With r²SCAN+rVV10, we obtain for tetragonal K2TeBr4I2 (I4/m) an energy of formation of -1.3 eV per atom.
With DFT (r2SCAN), we obtain for cubic Cs4I3F (Pm-3m) an energy of formation of -2.0 eV per atom.
Calculations on trigonal Hf2Mo3VC6 (P3m1) with r²SCAN+SOC yield an energy of formation of -0.4 eV per atom.
With BLYP, we obtain for TiNiCuSi2 (I-4m2) an energy of formation of -0.3 eV per atom.
With DFT (r2SCAN), we obtain for Zr2Bi (I4/mmm) an energy of formation of -0.4 eV per atom.
Calculations on tetragonal Hf2Ir (I4/mcm) with vdW-DF3-opt1 (remark: doubtful: it includes the strain energy of another functional's geometry) yield an energy of formation of -0.7 eV per atom.
Calculations on orthorhombic Al2S2Se (Immm) with optB88-vdW yield an energy of formation of -1.0 eV per atom.
With DFT (PBEsol), we obtain for YIn4P5 (I-4m2) (remark: doubtful: two programs disagree under PBEsol) an energy of formation of -0.3 eV per atom.
With vdW-DF2, we obtain for monoclinic BiSb3Te6 (Cm) an energy of formation of -0.1 eV per atom.
With rev-vdW-DF2, we obtain for AsSb3Se4Te2 (Pm) an energy of formation of -0.2 eV per atom.
With DFT (r2SCAN), we obtain for BaSnF6 (R-3m) an energy of formation of -3.4 eV per atom.
With hybrid DFT (HSE06), we obtain for orthorhombic ordered In0.4Al0.4Ga0.2P0.8As0.2 (Imm2) (remark: doubtful: it includes the strain energy of another functional's geometry) an energy of formation of -0.5 eV per atom.
With DFT (PBEsol), we obtain for In3Ga3P5As (P3m1) an energy of formation of -0.3 eV per atom.
With r²SCAN+rVV10, we obtain for trigonal Ca3Hf2PbO9 (P-3m1) an energy of formation of -2.9 eV per atom.
With DFT (r2SCAN), we obtain for trigonal CaMgPd2Ga2 (P-3m1) an energy of formation of -0.7 eV per atom.
With DFT (PBEsol), we obtain for Ti2CN (Pmma) an energy of formation of -1.3 eV per atom.
Calculations on rhombohedral lanthanum zinc titanate (R-3) with MACE-MPA-0 (machine-learned potential) yield an energy of formation of -3.1 eV per atom.
Calculations on CdSnGe2O6 (R3) with rVV10 (remark: doubtful: it relaxed to a cell whose proportions differ from the given one's by over 8%) yield an energy of formation of -1.5 eV per atom.
Calculations on monoclinic SrKTlO2 (C2/m) with MACE-MPA-0+D3(BJ) (machine-learned potential) yield an energy of formation of -1.9 eV per atom.
Calculations on hexagonal HfZrGa (P63/mmc) with r²SCAN+rVV10 yield an energy of formation of -0.4 eV per atom.
Experimentally, Ni2Si (Pnma) has a formation enthalpy of -141 kJ/mol (thermochemical value of Oelsen and Samson-Himmelstjerna). Calculations on orthorhombic dinickel silicide (Pmmn) with PET-OMat-S (machine-learned potential) yield an energy of formation of -0.5 eV per atom.
With DFT (r2SCAN), we obtain for TiAgAl2 (P4mm) an energy of formation of -0.1 eV per atom.
With r²SCAN+D3(BJ), we obtain for cubic Cs2SrOsO6 (Fm-3m) an energy of formation of -1.9 eV per atom.
With DFT (r2SCAN), we obtain for cubic LiRhNiIn (F-43m) an energy of formation of -0.3 eV per atom.